compound; symmetry; case; theory; remark; result; measured
GeSi2N4; No. 6; neutral Si_Ge (site 2 of 2), relative to the pure elements, supercell of 28 atoms; DFT (PBE); -; E_form -2.51 eV; -
Li3Ga2AlO6; C2/m; -; DFT (PBEsol); -; average distance between O and its 6 nearest neighbours 2.051 Å; -
Cd2Mg6Hg2S8TeSe; Pm; -; MACE-MPA-0 (machine-learned potential); -; enthalpy of formation -0.94 eV per atom; -
SnO; No. 31; 2D sheet, 1-layer slab; PBE+D3(BJ); -; "average nearest-neighbor distance 2.149 Å; vertical height h between the lowest and highest atoms 2.682 Å; lattice parameter a 3.381 Å; b 3.880 Å"; -
SnSSe; No. 5; Al_Sn (next to 2 S and 4 Se), substituted fraction x = 1/8; PBE0; doubtful: the step to a band edge, which was taken from another method's bands, may not hold here; theoretical HOMO-LUMO energy gap ΔEHL 0.000 eV; -
WMoS3Se; Cm; sheet, 3 layers; r2SCAN+D3(BJ); doubtful; IP 5.79 eV; -
Li4PCl; R-3m; (11-20) surface, 4.2 Å film; PBE0@PBE; -; theoretical min. direct gap 3.082 eV; -
CoCuSn2(11-20) surface; No. 164; 6.0 Å thick layer; DFT-LDA; -; theoretical bandgap 0.00 eV; -
rock-salt BaS(110) surface; -; 11.4 Å thick layer; HSE06 hybrid DFT; -; theoretical bandgap 2.55 eV; bulk BaS (Fm-3m): band gap 3.88 eV
TiWCo4; P-6m2; -; vdW-DF-C09; -; theoretical bandgap 0.00 eV; -
CaZn5O6; P3m1; neutral Zn vacancy (site 3 of 5), 36-atom cell; PBEsol+D3(BJ); doubtful: the moment doesn't fit the electron count, so bands are partly filled on this k-mesh; "net spin magnetic moment per cell 1.78 μB; largest single-site spin moment (m_max) 0.390 μB"; -
ordered W0.5Mo0.5(100) surface; No. 65; 6.3 Å thick layer; DFT (PBE); -; DOS near EF (about ±0.2 eV) 1.262 states/eV per atom; -
AgCuIn2S4; I-4; (100) surface, 5.6 Å film; r2SCAN meta-GGA; doubtful: it includes the strain energy of another functional's geometry; surface energy per unit area 0.85 J/m²; -
w-InN(11-20) surface; -; 3.5 Å thick layer; DFT-LDA; -; CBM depth below vacuum 4.51 eV; InN (P63mc): electron affinity 5.8 eV (approximate)
InAg3O2; No. 166; -; DFT (PBE); -; bulk modulus B0 42 GPa; -
TiNbSiGe; Cm; (010) surface, 9.1 Å film; DFT (PBE); -; DOS near EF (about ±0.2 eV) 0.543 states/eV per atom; -
cubic antiperovskite Ca3GeO; No. 221; -; SevenNet-0 (machine-learned potential); -; bulk modulus B0 58 GPa; -
Al2Cd(100) surface; No. 139; 7.6 Å thick layer; DFT (PBE); -; vacuum work function 4.02 eV; -
ordered W0.5Mo0.5Si2; No. 67; -; PET-OMAD-S (machine-learned potential); -; mean atomic volume 13.3 Å³ per atom; -
InAlO3; No. 161; -; RPBE; -; average electron effective mass 0.28 mₑ; -
rhombohedral Bi2Se3; R-3m; sheet, 1 layer; PBE+D3(BJ); -; CBM depth below vacuum 5.01 eV; -
ordered Mo0.5W0.5O3; No. 99; -; r2SCAN meta-GGA; doubtful; directional harmonic mean hole mass ⟨1/mh*⟩⁻¹ 1.648 mₑ; -
4H-CdI2; P63mc; sheet, 3 layers; PBE+D3(BJ); -; "average nearest-neighbor distance 3.002 Å; vertical height h between the lowest and highest atoms 17.20 Å; average spacing between neighboring layers 6.862 Å"; -
SnPt2S6; No. 162; 2D sheet, 1-layer slab; HSE06@PBE; -; theoretical bandgap 2.88 eV; -
δ-GaSe; P63mc; sheet, 3 layers; PBE0@PBE; -; IP 6.01 eV; GaSe (P-6m2): ionisation energy 5.4 eV (ultraviolet photoemission in ultrahigh vacuum)
CoNi4Al5; No. 65; -; SCAN; -; "DOS near EF (about ±0.4 eV) 0.430 states/eV per atom; spin polarization around the Fermi energy -5.01 %; largest single-site spin moment (m_max) 0.971 μB"; -
Li4NI; No. 166; neutral v_I, relative to the pure elements, supercell of 24 atoms; DFT (PBE); -; E_form 2.96 eV; -
3R-MoS2; R3m; sheet, 3 layers; HSE06@PBE; doubtful; CBM depth below vacuum 3.98 eV; MoS2 (P63/mmc): electron affinity 4 eV
Hf3Ru3BiAs2; No. 143; neutral v_As (next to 6 Hf and 3 Ru), 27-atom simulation cell; DFT (PBEsol); -; DOS near EF (about ±0.4 eV) 0.479 states/eV per atom; -
CdI2-type PtSe2; -; 2D sheet, 4L; PBE+D3(BJ); -; cleaving energy 0.72 J/m²; -
Ru2Co2Pt3Ge2Si2; No. 156; -; DFT (PBEsol); doubtful: the cell and its end members may not have kept one structure; enthalpy of mixing ΔH_mix from the P3m1 end members Ru2Co5Ge2Si2 and Ru2Pt5Ge2Si2 50.65 meV per atom; -
ordered Ba0.5Sr0.5Zr0.5Ti0.5O3; No. 216; neutral O_i, 30-atom simulation cell; DFT (PBEsol); -; "net spin magnetic moment per cell 1.998 μB; largest single-site spin moment (m_max) 1.003 μB"; -